{"compound": "ZrIBr", "space_group": "Pnnm", "method": "r²SCAN", "volume [Å³/atom]": 29.5}
{"compound": "Sc4GaO(021) surface", "space_group": "Cmcm, No. 63", "method": "r²SCAN", "surface energy [J/m2]": 1.25}
{"compound": "CsSi8H", "space_group": "P2_1/m, No. 11", "method": "HSEsol", "energy of formation [eV/atom]": -0.01}
{"compound": "ordered W0.5Mo0.5S4", "space_group": "P1, No. 1", "method": "vdW-DF-cx", "volume [Å³/atom]": 22.5}
{"compound": "KPo4Te3", "space_group": "Pm-3m", "method": "r2SCAN, for the best-conducting or the mean polarisation", "energy of the lowest plasmon for the best-conducting or the mean polarisation [eV]": 4.73}
{"compound": "2H-tungsten diselenide", "space_group": "P6_3/mmc, No. 194", "method": "Boltzmann equation in r2SCAN+rVV10", "share of the lattice thermal conductivity that is tunnelling between modes at 300 K by the Boltzmann equation in r2SCAN [%]": 0.00, "ratio of the best direction's lattice thermal conductivity to the worst's at 300 K by the Boltzmann equation in r2SCAN": 21.11, "lattice thermal conductivity in its worst direction at 300 K by the Boltzmann equation in r2SCAN [W/(m K)]": 2.72, "mean width of the phonons, as a share of their frequency, at 300 K by the Boltzmann equation in r2SCAN [%]": 0.20, "mean lattice thermal conductivity in r2SCAN with dispersion forces at 300 K [W/(m K)]": 39.24, "observed": "thermal conductivity = 2.2 W/(m K) (along c, 295 K, time-domain thermoreflectance)"}
{"compound": "Ra2Ni2Cu", "space_group": "P-3m1, No. 164", "method": "r²SCAN", "net moment [μB/atom]": 0.00}
{"compound": "BiCoSe(210) surface", "space_group": "P2_13, No. 198", "system": "ISPIN = 1", "method": "r2SCAN+rVV10", "surface energy [J/m2]": 0.99}
{"compound": "Li3Ba2NbN4", "space_group": "C2/c, No. 15", "method": "r²SCAN", "net moment [μB/atom]": 0.00}
{"compound": "ZrNb8", "space_group": "I4/mmm", "method": "linear response in r2SCAN", "electron-phonon coupling λ": 1.69}
{"compound": "Ta4ReC4", "space_group": "I4/m, No. 87", "system": "spin-orbit: if heavy", "method": "Eliashberg theory (on r2SCAN's linear response, with PBEsol's spin-orbit correction)", "coherence length without defects in r2SCAN, with any correction for spin-orbit coupling [nm]": 70, "spread of the superconducting gap over the Fermi surface in r2SCAN, with any correction for spin-orbit coupling [%]": 24, "product of λ and the phonons' mean square energy in r2SCAN, with any correction for spin-orbit coupling [meV²]": 918}
{"compound": "VWRu4CuGe", "space_group": "P4/mmm, No. 123", "method": "r²SCAN", "shear modulus [GPa]": 112, "Young's modulus [GPa]": 296}
{"compound": "ZrSn2O6", "space_group": "Pbcn, No. 60", "method": "HSE", "theoretical least direct gap [eV]": 4.33, "theoretical band gap with spin-orbit coupling [eV]": 4.33}
{"compound": "Ca2CrHf4V2Si3O24", "space_group": "C2, No. 5", "method": "r²SCAN", "net moment [μB/atom]": 0.00}
{"compound": "Ti2PoO6", "space_group": "Pbcn", "method": "HSE06, of the electrons alone, at long wavelengths", "refractive index": 2.516, "birefringence": 0.118}
{"compound": "YCuO2", "space_group": "P2/c, No. 13", "method": "r2SCAN+U", "density [g/cm³]": 5.29, "energy above competing phases [meV/atom]": 35}
{"compound": "Cs2AgIn3Te6", "space_group": "C2/c, No. 15", "method": "r²SCAN", "bulk modulus [GPa]": 20}
{"compound": "Ba3Mg2Cd3", "space_group": "P6_3/mcm, No. 193", "method": "r²SCAN", "width of the hyperbolic range of photon energy [eV]": 0.00, "chroma C*": 5, "lightness L*": 84, "redness a*": -4, "yellowness b*": 3, "least plasma energy over polarisations [eV]": 2.14}
{"compound": "Li2Sr4Ca7Si4S14", "space_group": "P-3m1, No. 164", "method": "r2SCAN+rVV10", "shear modulus [GPa]": 37, "Young's modulus [GPa]": 92}
{"compound": "K7Ba5Cu7O12", "space_group": "Cm, No. 8", "system": "temperature: 300", "method": "HSE", "lattice thermal conductivity along c at 300 K by the Boltzmann equation in HSE06 [W/(m K)]": 1.45}
{"compound": "NaNbO2F2", "space_group": "P21", "method": "r2SCANh", "theoretical band gap [eV]": 4.41}
{"compound": "HgGaAlGeAs4", "space_group": "P222, No. 16", "method": "r²SCAN", "net moment [μB/atom]": 0.00}
{"compound": "Mg3VO4", "space_group": "R-3m, No. 166", "system": "temperature: 300", "method": "Boltzmann equation in r2SCAN+U", "mean width of the phonons, as a share of their frequency, at 300 K by the Boltzmann equation in r2SCAN+U [%]": 0.65, "share of the lattice thermal conductivity that is tunnelling between modes at 300 K by the Boltzmann equation in r2SCAN+U [%]": 1.21}
{"compound": "LiAlSiS4", "space_group": "Pc, No. 7", "method": "r²SCAN", "volume [Å³/atom]": 21.2}
{"compound": "Rb2ErGaF6", "space_group": "Fm-3m, No. 225", "method": "r2SCAN+rVV10", "density [g/cm³]": 4.55, "energy above competing phases [meV/atom]": 207}
{"compound": "ζ-Fe2N-type ditungsten carbide", "method": "the bands' velocities (r2SCAN, with PBEsol's spin-orbit correction)", "plasma energy in r2SCAN, with any correction for spin-orbit coupling [eV]": 4.34}
{"compound": "TlAg3S2", "space_group": "P-3m1, No. 164", "method": "r²SCAN", "volume [Å³/atom]": 25.7, "observed": "TlAg3S2 (Pbcn): volume = 21.01 Å³/atom (diffraction)"}
{"compound": "β-B2O3", "space_group": "Cmc21", "method": "r2SCAN, for one domain at 0 K", "size of the longitudinal piezoelectric coefficient d along c [pC/N]": 1.6}
{"compound": "HgAs2", "space_group": "P-3m1, No. 164", "method": "r2SCAN's bands fitted to HSE06's (with spin-orbit coupling)", "band gap of the bands used, in HSE06 with spin-orbit coupling [eV]": 0.90}
{"compound": "W2Si3As3S4", "space_group": "P-3, No. 147", "method": "HSE", "theoretical least direct gap [eV]": 1.42}
{"compound": "Mg2TiCl6", "space_group": "P-31m, No. 162", "method": "r2SCAN+U+rVV10", "shear modulus [GPa]": 13, "Young's modulus [GPa]": 34}
{"compound": "Ca2La2Ag2Se3S3(102) surface", "space_group": "Pmn2_1, No. 31", "method": "r²SCAN", "surface energy [J/m2]": 0.67}